We ran revM11 on C4H6N2S2Sn (No. 59) (external pressure of 1 GPa) and found that its calculated band gap is 10.33 eV. When Cu3AgZn2Si2Te8 (No. 5) (ε_biax = +1% in the (010) plane) is calculated with DFT-PBEsol (remark: doubtful: the gap is so narrow that the bands may be crossed or inverted), the calculated band gap is 0.13 eV. When MgCd7Te8 (No. 121) is calculated with r2SCAN0, the calculated band gap is 2.55 eV. We ran DFT-PBEsol on Pt7Ni (No. 225) (-1% [111] uniaxial strain) and found that its calculated band gap is 0.00 eV. When KAgO2 (No. 47) (ε_biax = -3% in the (001) plane) is calculated with HSE12, the calculated band gap is 2.91 eV. We ran DFT-HSE06 on PbGeSi3 (No. 44) (at the lattice parameters of SnGeSi3) and found that its calculated band gap is 0.37 eV. When Sr2HgGe (No. 221) is calculated with PBEsol+D3, the calculated band gap is 0.00 eV. We ran DFT-r2SCAN on chalcopyrite AgInTe2 and found that its calculated band gap is 0.53 eV. Measurements on it find a band gap of 0.95 eV (photoconductivity).